- In3NAs2 [P3m1], (11-20) surface, 8.0 Å film: MACE-MPA-0 (machine-learned potential) surface energy 0.26 J/m^2
- alpha-cristobalite SiO2, (001) facet, 8.9-Å-thick slab: HSEsol calculated E_g (direct) 5.318 eV; vs experiment: bulk SiO2 (P42/mnm): optical gap 8.75 eV (single crystal, 290 K, optical absorption threshold)
- TaWC [P3m1], (11-20) surface, 7.7 Å film: DFT (r2SCAN) density of states N(E) averaged over approximately E_F ± 0.2 eV 0.664 states/eV per atom
- BiSbSeTe2 [C2/m], 2D form, 1-layer-thick film: DFT-LDA (remark: doubtful: it includes the strain energy of another functional's geometry) formation energy per atom -0.19 eV atom⁻¹
- PdAuSn8 [C222], (100) surface, 13.2 Å film: DFT (PBE) mean nearest-neighbour (NN) spacing 2.775 Å, slab thickness d between the centres of the outermost atoms 12.19 Å, minimum distance between any two atoms 2.692 Å
- calcium nitride (Ca2N) [R-3m], (11-20) facet, 8.9-Å-thick slab: r²SCAN+D3(BJ) calculated bandgap 0.00 eV
- In4Se3S [Pm], sheet, 2 layers: r²SCAN+D3(BJ) energy of cleavage 0.26 J/m^2
- Si3C2Ge [Pmm2]: DFT (PBEsol) density of states N(E) averaged over approximately E_F ± 0.4 eV 0.138 states/eV per atom
- gallium aluminum phosphide (GaAlP2) [P-4m2]: DFT-LDA lattice parameter a 3.828 Å, c-axis lattice parameter 10.82 Å, D_calc 3.325 g/cm³, mean nearest-neighbour (NN) spacing 2.342 Å, minimum distance between any two atoms 2.338 Å
- magnesium zinc oxide (Mg5ZnO6) [C2/m], neutral magnesium-site vacancy (V_Mg) (site 3 of 3), pure-element reservoirs, 24-atom supercell: MACE-MPA-0 (machine-learned potential) formation enthalpy 7.14 eV
- Mo4SSeTe6 [Pm]: PBE+D3(BJ) density of states N(E) averaged over approximately E_F ± 0.4 eV 0.364 states/eV per atom
- intermetallic NiAg3 [Pm-3m]: rSCAN (remark: doubtful: it includes the strain energy of another functional's geometry) formation energy per atom 0.22 eV atom⁻¹
- WSSe [P-3m1], 2D form, 1-layer-thick film: DFT (PBE) (remark: doubtful) VBM depth below vacuum 5.74 eV
- InGa3Se3S [P3m1], Cl substituting for Se (site 3 of 3), 8.33% Cl: PBE+D3(BJ) (remark: doubtful: the moment doesn't fit the electron count, so bands are partly filled on this k-mesh) M_tot per cell 0.583 Bohr magnetons, largest single-site spin moment (m_max) 0.031 Bohr magnetons
- Zn2HgCdSeS3 [Pm]: DFT (PBEsol) K_0 63 GPa
- indium gallium aluminum oxide (In2GaAlO6) [P-6m2]: revPBE calculated width of the largest electronic gap close to E_F 1.997 eV, calculated energy gap between occupied and unoccupied states 1.997 eV
- intermetallic Ni3Fe4Pd2Co3 [P321]: EAM (force field) mean atomic volume 12.0 Å^3/atom
- Sn2Ag2Li2Sb3As [Fmm2]: PBE+D3 formation energy per atom -0.12 eV atom⁻¹
- CuO [P42/mmc]: PBE+D3 (remark: doubtful: it includes the strain energy of another functional's geometry) formation energy per atom -0.53 eV atom⁻¹; vs experiment: CuO (C2/c): formation enthalpy -157.32 kJ/mol (298 K)
- LiNH2O3 [P21/c], 2D form, 2-layer stack: optB88-vdW energy of cleavage 0.72 J/m^2
- intermetallic CaBi2, slab model of the (001) surface, slab thickness of about 9 Å: LDA (VWN) (remark: doubtful) density of states N(E) averaged over approximately E_F ± 0.2 eV 0.474 states/eV per atom
- In3GaSbN3 [Pm]: DFT (r2SCAN) (remark: doubtful: it includes the strain energy of another functional's geometry) formation energy per atom 0.04 eV atom⁻¹
- NiSi, (001) film, about 9 Å thick, with Fe for the outermost Ni: DFT-LDA density of states N(E) averaged over approximately E_F ± 0.2 eV 0.545 states/eV per atom, spin polarization near the Fermi level 3.99 %, largest single-site spin moment (m_max) 0.382 Bohr magnetons
- copper gallium aluminum oxide (Cu2GaAlO4) [P-3m1], cadmium-for-gallium substitution (Cd_Ga), 1 out of 4: revPBE (remark: doubtful: it includes the strain energy of another functional's geometry) substitution energy E_sub 3.45 eV
- Zr2HfSeS5, 2D form: PET-MAD-S 1.6 (machine-learned potential) (remark: doubtful: the cell and its end members may not have kept one structure) enthalpy of mixing from the two-dimensional end members Hf3SeS5 and Zr3SeS5 of the same structure type -0.324 meV atom⁻¹
- CuAu-ordered Ga2AsP [P-4m2]: MACE-MPA-0 (machine-learned potential) Hill shear modulus 41.65 GPa, E_VRH 105.7 GPa, mixing energy relative to GaAs and GaP in the F-43m structure 4.708 meV atom⁻¹, VRH Poisson's ratio 0.269, polycrystalline longitudinal sound velocity 5.357 km/s, transverse acoustic velocity v_T in polycrystalline form 3.013 km/s
- L10 PtCo [P4/mmm], (110) facet, 11.3-Å-thick slab: DFT (PBEsol) density of states N(E) averaged over approximately E_F ± 0.2 eV 1.347 states/eV per atom, spin polarization near the Fermi level -63.62 %, largest single-site spin moment (m_max) 1.969 Bohr magnetons
- HfMoC [P3m1]: DFT (PBE) lowest zone-centre optic mode frequency (negative when imaginary) 123.4 1/cm
- 3R-CaSi2, (11-20) facet, 5.7-Å-thick slab: DFT (PBEsol) surface energy 1.12 J/m^2
- hafnium titanium nitride (HfTiN2) [P4/mmm], (110) facet, 6.6-Å-thick slab: DFT (PBEsol) surface energy 1.54 J/m^2
- ScYP2O8 [I-4m2]: DFT (PBEsol) D_calc 4.006 g/cm³, mean nearest-neighbour (NN) spacing 1.661 Å, lattice parameter a 6.752 Å, c-axis lattice parameter 5.888 Å, average distance d_avg from Sc to the 8 nearest atoms 2.244 Å, average distance d_avg from Y to the 8 nearest atoms 2.293 Å
- rock-salt PbSe, (110) facet, 6.5-Å-thick slab: DFT (PBE) calculated bandgap 0.00 eV; vs experiment: bulk PbSe (cubic, Fm-3m): band gap 0.27 eV (300 K)